DFT results

CuZn2AlSe4(101) slab (I-42m, #121), slab: large by the study of adsorption in HSE06+D4 (starting from r2SCAN's structures) → ΔE_ads(CO) at the HSE06-D4 level -0.79 eV
Ni3Sn (Pmmn) by r²SCAN → bulk modulus 187 GPa
PtGaSi (R-3m, #166) by r²SCAN → bulk modulus 149 GPa
BiAlS3 (C2/m, #12) by r2SCAN+rVV10 → net magnetic moment μ 0.00 μB per atom
RbK3Cu12Se8 (Pm, #6) by r²SCAN → mass per unit volume 5.56 g/cm³, signed distance to the hull of all other phases (positive above) 25 meV per atom, cohesive energy 3.44 eV/atom
KCo2Ge2 (I4/mmm, #139) by r²SCAN → net magnetic moment μ 0.00 μB per atom
Sc2TiO5 (C2/c) by r²SCAN → V/N 11.4 Å^3/atom
Ga2Ge2O7(001) slab (P2_1/c, #14) by r²SCAN → surface formation energy 1.13 J/m^2
MgNiIr5CdB2 (P2/m) by HSE → net magnetic moment μ 0.00 μB per atom
Al3BC3 (P63/mmc) by r²SCAN → formation energy from the elements -0.21 eV/atom
Mg2Ni3Pt (Cmcm, #63) by r²SCAN → mass per unit volume 8.37 g/cm³, signed distance to the hull of all other phases (positive above) 40 meV per atom, cohesive energy 4.19 eV/atom, DOS at E_F 0.84 per eV per atom
monoclinic gallium sesquisulfide (Cc, #9) by HSEsol → V/N 21.3 Å^3/atom [observed: volume = 21.34 Å³/atom (294 K, diffraction)]
CuZnBeGaS4(100) slab (P222_1, #17) by r2SCAN+rVV10 → surface formation energy 0.87 J/m^2
Hf2Cd2N(0001) slab (P-3m1, #164) by r²SCAN → work function 4.42 eV
AgBi16Zr15O56 (P1, #1) by r²SCAN → formation energy from the elements -2.47 eV/atom
Ba10(O2)(PO4)6 (P-1, #2) by r²SCAN → shear modulus of elasticity 30 GPa, modulus of elasticity in tension 77 GPa